DFT results

Compound, Symmetry, Case, Method, Remark, Result, experimental value
Ga4As3P, P-43m, "Si substituting for P, 1 in 4", PBEsol, -, lattice constant a 5.613 Å; mean distance from the doped site to its 4 nearest neighbours 2.384 Å; change in volume per atom 0.476 %, -
Co1 O3 Y1, R-3c, "(11-20) slab, 7.9 Å thick film", LDA, -, mean distance to the nearest neighbour 1.918 Å; distance between the film's outermost nuclei 7.211 Å; shortest distance between two atoms 1.807 Å, -
Mo2SeTe3, P3m1, "As substituting for Te (site 3 of 3), 1 in 12", rev-vdW-DF2, doubtful, substitution energy 0.7 eV, -
β-Si3N4, -, "(0001) slab, 5.8 Å thick film", vdW-DF-C09, -, electron affinity 3.9 eV, Si3N4 (amorphous): electron affinity 2.1 eV
CoNiSi2, Pmc21, "(010) surface, 17.3 Å film", LDA, doubtful: it includes the strain energy of another functional's geometry, surface energy 3.6 J/m², -
La1 Y1, R-3m, "(10-10) slab, 5.3 Å thick film", PET-OMat-S (machine-learned potential), -, surface energy 0.8 J/m², -
Ga2 In1 P3, P3m1, "Si_Ga defect (site 1 of 2), 1 of 8 replaced", PBEsol, -, substitution energy 1.2 eV, -
Ga2NAs, -, "(11-20) film, about 7 Å thick (on the ordered crystal's own axes)", PBEsol, -, electron affinity 4.4 eV, -
S2 V1, P-3m1, "2D slab, 2-layer-thick film", LDA (VWN), -, density of states within about 0.2 eV of the Fermi level 0.689 states/eV per atom, -
rock-salt MgS, Fm-3m, -, GW (G0W0 from PBE), -, theoretical band gap 4.2 eV, -
bcc Ba, -, -, PBEsol, -, volume 58 Å³ per atom, "volume 62.50 Å³/atom (5 K, diffraction)"
S2 Se2 Ta1 W1, P3m1, -, PBE+D3(BJ), -, lattice constant a 3.290 Å; lattice constant c 12.36 Å, -
paraelectric SbSI, Pnma, "Si_Sb defect, 1 of 8 replaced", LDA, -, theoretical gap between filled and empty levels 0.361 eV, -
Mg1 Te2 Zn1, P3m1, "(11-20) slab, 6.6 Å thick film", GLLB-SC, -, theoretical band gap 3.8 eV, -
Hf2ZrTiS8, P2/m, -, PBE+D3(BJ), -, theoretical smallest direct gap 0.490 eV, -
Cl6 Cs1 K1 Te1, F-43m, -, PET-OMAD-S+D3(BJ) (machine-learned potential), -, bulk modulus 17 GPa, -